DFT results

1. indium gallium aluminum antimonide (InGa₃AlSb₅) (space group Imm2, orthorhombic), (001) plane strained biaxially by +2.4%: PBE+D4 volume 31 Å³ per atom
2. BAlN₂ (space group P-4m2, tetragonal), (001) plane strained biaxially by -0.5%: GW (G0W0@PBEsol) computed band gap 4.6 eV
3. ordered Ge₀.₇₅Si₀.₂₅O₂ (space group P2, monoclinic), -2.25% biaxial strain parallel to (100), zero out-of-plane strain: PET-OMAD-S (machine-learned potential) energy relative to the unstrained cell 18.47 meV/atom, mean in-plane stress, positive in tension -15.54 GPa
4. GaAlBi2 (space group P-4m2): LDA lowest optical phonon at the zone centre (negative if imaginary) 35.84 cm⁻¹
5. ordered WSe₁.₅Te₀.₅, nanosheet, biaxial strain ε∥ = +3.2%: r2SCAN+SOC hole mass (harmonic mean over directions) 0.279 m_e, energy relative to the unstrained cell 27.21 meV/atom, mean in-plane stress, positive in tension 3.959 N/m
6. AuScZn2 (space group Fm-3m): vdW-DF-cx bulk modulus 114 GPa
7. ordered Hf₀.₂₅Ti₀.₇₅O₂ (space group C222, orthorhombic), uniaxial strain ε = +2.25% along [100]: SCAN mean electron effective mass 0.72 electron masses
8. Ru3HgC (space group Pm-3m): LDA (remark: doubtful) formation energy 0.4 eV per atom
9. rubidium silver sulfide (RbAgS) (space group P4/nmm, tetragonal), at the lattice parameters of RbNaS: HSE06+D3(BJ) computed band gap 1.7 eV
10. antifluorite lithium sulphide, +3.6% biaxial strain parallel to (110), zero out-of-plane strain: GW (G0W0@LDA) computed band gap 5.1 eV
11. Al₃Sc₂BN₆ (space group P3m1, trigonal), at the lattice parameters of Ga₂Al₃BN₆: PBE mean distance to the nearest neighbour 1.803 Å, mean distance from the Sc site to its 4 nearest neighbours 1.991 Å
12. IrPb (space group R-3m): PET-OMAD-S (machine-learned potential) shear modulus (Hill average) 23.75 GPa, Young's modulus (Hill average) 67.47 GPa, energy relative to the P6/mmm structure 254.4 meV/atom, Poisson's ratio (Hill average) 0.420, longitudinal speed of sound in a polycrystal 3.175 km/s, transverse speed of sound in a polycrystal 1.177 km/s
13. hafnium zirconium titanium oxide (HfZrTi₂O₈) (space group Cm, monoclinic): r2SCAN volume 13 Å³ per atom
14. intermetallic Ta₂Mo₂Co₁₁Ni (space group Amm2, orthorhombic), -2.25% biaxial strain parallel to (001), zero out-of-plane strain: PBE computed band gap 0.0 eV
15. LaScSi2O7 (space group C2): PBE computed band gap 4.6 eV
16. SnPb4Ge5 (space group I-4): PET-OMAD-S (machine-learned potential) formation energy 0.2 eV per atom
17. intermetallic CoPt (space group Pm-3m, cubic): MS2 (remark: doubtful: it includes the strain energy of another functional's geometry) formation energy 0.1 eV per atom [expt.: CoPt (P4/mmm): formation enthalpy -0.139 eV/atom (ordered)]
18. ordered TiGa₀.₅Al₀.₅ (space group Cmmm, orthorhombic), (100) plane strained biaxially by +1.5%: r2SCAN computed band gap 0.0 eV
19. white tin (tin), P = 1 GPa: PET-OMat-S (machine-learned potential) volume 28 Å³ per atom [expt.: Sn (I41/amd) at ambient pressure: volume 27.06 Å³/atom (298 K, diffraction)]
20. Pb4SSeTe2 (space group Pmm2): PBE computed smallest direct gap 0.476 eV
21. SbSI (space group Pnma), +2% biaxial strain in the (001) plane: HSE06@PBE computed smallest direct gap 2.319 eV [expt.: unstrained SbSI (paraelectric, Pnma): smallest direct gap 1.88 eV (along c, 298 K, E parallel to c, absorption edge)]
22. defect chalcopyrite zinc thiogallate (space group I-4, tetragonal), (001) plane strained biaxially by -2%: PBEsol mean electron effective mass 0.21 electron masses
23. cadmium zinc tin oxide (CdZnSnO₄) (space group Pmma, orthorhombic), (001) plane strained biaxially by +1.6%: vdW-DF-cx energy relative to the unstrained cell 3.893 meV/atom, mean in-plane stress, positive in tension 2.834 GPa
24. beta-sodium bisulphate, under +2.4% shear between [100] and [010]: HSE06@PBE computed smallest direct gap 7.794 eV